First-principles data

compound; symmetry; theory; ΔH_f [eV/atom]; lab value
Sc5As4S; Immm; DFT (r2SCAN); -1.72; -
NdBa2SbO6; R-3, rhombohedral; DFT (r2SCAN); -2.86; -
Bi2Sr2O5; P2_1/c, monoclinic; DFT (r2SCAN); -2.11; -
MoFeO4Cl; P4/nmm, tetragonal; r²SCAN+U+rVV10; -1.67; -
cobalt(II) fluorosulfate; P-3, trigonal; r²SCAN+U+rVV10; -1.64; -
V2S; P4/nmm, tetragonal; r²SCAN+rVV10; -0.74; -
Ba2SiTe4; P2_1/m, monoclinic; r²SCAN+rVV10; -1.28; -
CuSmCaO3Cl; P4/nmm, tetragonal; DFT (r2SCAN); -2.62; -
ilmenite-type sodium metabismuthate; -; DFT (r2SCAN); -1.28; -
Sr4ZrN4; P-1; DFT (r2SCAN); -1.13; -
ordered Hg0.5Cd0.5S; R3m, rhombohedral; r²SCAN+rVV10; -0.49; -
Na3MoN3; Cc; DFT (r2SCAN); -0.55; -
PtCdCl6; P-31c, trigonal; r²SCAN+rVV10; -0.99; -
TlYTe2; R-3m; r²SCAN+rVV10; -1.24; -
Ga2Se5; I4/m; r²SCAN+rVV10; -0.46; -
ordered Sn0.25Ge0.75; P-4m2, tetragonal; DFT (r2SCAN); 0.05; -
PtZnMgO4; Imma, orthorhombic; DFT (r2SCAN); -1.65; -
ordered AlAs0.5P0.5; P-4m2, tetragonal; DFT (r2SCAN); -0.68; -
Ag3SbSe2S2; C2; r²SCAN+rVV10; -0.14; -
TiZrCa2Ge2O10; P-1, triclinic; DFT (r2SCAN); -2.92; -
CrAg2F8; P-1, triclinic; DFT (r2SCAN); -1.92; -
SrMnP2O8; C2/m, monoclinic; r²SCAN+U; -2.62; -
silver(I) orthoborate; R-3c, rhombohedral; DFT (r2SCAN); -1.03; -
alpha-dizirconium oxide phosphate; -; DFT (r2SCAN); -3.09; -
VNiF6; P-1, triclinic; r²SCAN+U; -2.75; -
Ba6PtRu2O12Cl2; P-3m1; DFT (r2SCAN); -2.27; -
ZrHf2S6; C2/m, monoclinic; r²SCAN+rVV10; -1.79; -
orthorhombic barium plutonate; -; DFT (r2SCAN); -3.34; formation enthalpy = -1661 kJ/mol (a second-law value, by Knudsen-cell mass spectrometry)
SnRaK2Te4; I-42m, tetragonal; r²SCAN+rVV10; -1.13; -
Zn3Sr2O5; Immm, orthorhombic; DFT (r2SCAN); -2.10; -
LuTlS2; R-3m, rhombohedral; DFT (r2SCAN); -1.68; -
ScOI; C2/m; r²SCAN+rVV10; -2.84; -